Computed values

| crystal | space group | case | functional | result | observed |
|---|---|---|---|---|---|
| Mg4Sc6HfZr | I4/mmm, tetragonal | ε_biax = -1% in the (001) plane | DFT (r2SCAN) | lattice parameter a 4.566 Å; unit-cell edge length c 26.95 Å; ρ_calc 3.763 g/cm^3; average nearest-neighbour interatomic distance 3.178 Å; minimum first-shell coordination distance d_min of Mg 3.188 Å; longest center-to-vertex distance in the Mg coordination polyhedron 3.253 Å | - |
| In3PAs2 | Immm | - | DFT (r2SCAN) | lattice parameter a 3.960 Å; lattice constant b 5.629 Å; unit-cell edge length c 11.96 Å; ρ_calc 6.543 g/cm^3; average nearest-neighbour interatomic distance 2.781 Å | - |
| ZrCrSi4C6 | Pmm2 | -2% uniaxial strain along [001] | DFT (r2SCAN) | lattice parameter a 3.178 Å; lattice constant b 3.187 Å; unit-cell edge length c 13.42 Å; ρ_calc 4.002 g/cm^3; average nearest-neighbour interatomic distance 1.919 Å; minimum first-shell coordination distance d_min of Cr 1.904 Å | - |
| moganite (SiO2) | C2/c, monoclinic | ε_[100] = +3%, uniaxial | DFT (r2SCAN) | lattice parameter a 14.22 Å; lattice constant b 4.849 Å; unit-cell edge length c 8.853 Å; ρ_calc 2.557 g/cm^3; average nearest-neighbour interatomic distance 1.612 Å; minimum first-shell coordination distance d_min of O 1.609 Å | unstrained SiO2 (amorphous, fused silica): density = 2.21 g/cm³ (298 K) |
| BaSrGeAs2 | P2_1, monoclinic | ε_biax = -0.75% in the (001) plane | DFT (r2SCAN) | lattice parameter a 7.517 Å; lattice constant b 9.458 Å; unit-cell edge length c 8.656 Å; ρ_calc 5.017 g/cm^3; average nearest-neighbour interatomic distance 2.711 Å; minimum first-shell coordination distance d_min of Ba 3.227 Å | - |
| PbSn3TeSe3 | Amm2, orthorhombic | - | DFT (r2SCAN) | lattice parameter a 4.327 Å; lattice constant b 12.31 Å; unit-cell edge length c 8.907 Å; ρ_calc 6.492 g/cm^3; average nearest-neighbour interatomic distance 2.944 Å | - |
| CdCuZn2O4 | P2/m, monoclinic | under 12 GPa pressure | DFT (r2SCAN) | lattice parameter a 5.258 Å; lattice constant b 3.039 Å; unit-cell edge length c 5.270 Å; ρ_calc 7.666 g/cm^3; average nearest-neighbour interatomic distance 2.032 Å; minimum first-shell coordination distance d_min of O 1.954 Å | - |
| Ni5GaSe2 | I4/mmm, tetragonal | ε_biax = -2% in the (001) plane | r2SCAN+rVV10 | lattice parameter a 3.478 Å; unit-cell edge length c 18.68 Å; ρ_calc 7.661 g/cm^3; average nearest-neighbour interatomic distance 2.338 Å; minimum first-shell coordination distance d_min of Ga 2.459 Å; longest center-to-vertex distance in the Ga coordination polyhedron 2.505 Å | - |
| W3VSe8 | P-6m2, hexagonal | - | rev-vdW-DF2 | lattice parameter a 3.311 Å; unit-cell edge length c 26.04 Å; ρ_calc 8.291 g/cm^3; average nearest-neighbour interatomic distance 2.532 Å | - |
| CdTiTeO6 | P-31c, trigonal | - | DFT (r2SCAN) | lattice parameter a 5.168 Å; unit-cell edge length c 9.620 Å; ρ_calc 5.730 g/cm^3; average nearest-neighbour interatomic distance 1.976 Å | - |
| CoCuO3 | C2/m | - | DFT (r2SCAN) | lattice parameter a 4.901 Å; lattice constant b 8.298 Å; unit-cell edge length c 5.274 Å; ρ_calc 5.919 g/cm^3; average nearest-neighbour interatomic distance 1.846 Å; interaxial angle β in the conventional cell 116.9 deg | - |
| MnFeGeO4 | Imma, orthorhombic | - | PBE+U | lattice parameter a 6.053 Å; lattice constant b 12.18 Å; unit-cell edge length c 8.800 Å | - |
| YWN3 | C2/c, monoclinic | under 5 GPa pressure | hybrid DFT (HSE06) | lattice parameter a 10.72 Å; lattice constant b 9.139 Å; unit-cell edge length c 6.051 Å; ρ_calc 7.453 g/cm^3; average nearest-neighbour interatomic distance 1.910 Å; minimum first-shell coordination distance d_min of W 1.766 Å | - |
| Sc4Sb3Se | Cmmm, orthorhombic | - | DFT (r2SCAN) | lattice parameter a 8.207 Å; lattice constant b 11.58 Å; unit-cell edge length c 4.091 Å; ρ_calc 5.332 g/cm^3; average nearest-neighbour interatomic distance 2.876 Å | - |
| Ga3Y4BN8 | P3m1, trigonal | - | DFT (r2SCAN) | lattice parameter a 3.492 Å; unit-cell edge length c 21.59 Å; ρ_calc 5.008 g/cm^3; average nearest-neighbour interatomic distance 1.981 Å | - |
| In2BiSbO8 | Immm, orthorhombic | - | DFT (r2SCAN) | lattice parameter a 6.551 Å; lattice constant b 6.728 Å; unit-cell edge length c 7.003 Å; ρ_calc 7.406 g/cm^3; average nearest-neighbour interatomic distance 2.031 Å | - |
| LaPt4CuGa2 | C2/m, monoclinic | ε_biax = +1.5% in the (001) plane | DFT (r2SCAN) | lattice parameter a 7.485 Å; lattice constant b 4.318 Å; unit-cell edge length c 9.116 Å; ρ_calc 13.15 g/cm^3; average nearest-neighbour interatomic distance 2.629 Å; minimum first-shell coordination distance d_min of La 3.131 Å | - |
| SiTe | Cmc2_1, orthorhombic | ε_[001] = -0.75%, uniaxial | r2SCAN+rVV10 | lattice parameter a 3.842 Å; unit-cell edge length c 4.035 Å; ρ_calc 4.524 g/cm^3; average nearest-neighbour interatomic distance 2.449 Å; minimum first-shell coordination distance d_min of Te 2.538 Å; longest center-to-vertex distance in the Te coordination polyhedron 2.538 Å | - |
| Cs2NiBrCl5 | I4mm | +2.4% biaxial strain in the (001) plane | hybrid DFT (HSE06) | lattice parameter a 7.644 Å; unit-cell edge length c 10.05 Å; ρ_calc 3.291 g/cm^3; average nearest-neighbour interatomic distance 2.573 Å; minimum first-shell coordination distance d_min of Br 2.379 Å; longest center-to-vertex distance in the Br coordination polyhedron 2.379 Å | - |
| ErPt3 | Pm-3m, cubic | - | DFT-PBEsol | lattice parameter a 4.047 Å; ρ_calc 18.85 g/cm^3; average nearest-neighbour interatomic distance 2.862 Å | a = 4.05 Å (ordered Cu3Au type) |
| FeRhPtNi | Pmmm | - | DFT-PBEsol | lattice parameter a 3.598 Å; lattice constant b 3.746 Å; unit-cell edge length c 3.822 Å; ρ_calc 13.30 g/cm^3; average nearest-neighbour interatomic distance 2.597 Å | - |
| ZrTe5 | Cmcm, orthorhombic | ε_biax = -3% in the (001) plane | r2SCAN+D3(BJ) | lattice parameter a 3.896 Å; lattice constant b 14.30 Å; unit-cell edge length c 13.88 Å; ρ_calc 6.265 g/cm^3; average nearest-neighbour interatomic distance 2.871 Å; minimum first-shell coordination distance d_min of Te 2.763 Å | ZrTe5 (Cmcm): a = 3.987, b = 14.53, c = 13.724 Å (on the paper's own axes); unstrained ZrTe5 (Cmcm): density = 6.102 g/cm³ (X-ray lattice constants) |
| Ca3GeO | Imma, orthorhombic | ε_[100] = +2%, uniaxial | hybrid DFT (HSE06) | lattice parameter a 6.799 Å; lattice constant b 9.399 Å; unit-cell edge length c 6.666 Å; ρ_calc 3.257 g/cm^3; average nearest-neighbour interatomic distance 2.522 Å; minimum first-shell coordination distance d_min of Ca 2.361 Å | Ca3GeO (Imma): a = 6.676, b = 9.441, c = 6.676 Å (single crystal, 100 K, single-crystal XRD, on the paper's own axes) |
| CoIrSb2O8 | P-1, triclinic | ε_biax = +1.5% in the (010) plane | DFT (r2SCAN) | lattice parameter a 4.624 Å; lattice constant b 5.249 Å; unit-cell edge length c 6.059 Å; ρ_calc 7.555 g/cm^3; average nearest-neighbour interatomic distance 1.926 Å; longest center-to-vertex distance in the O coordination polyhedron 2.121 Å | - |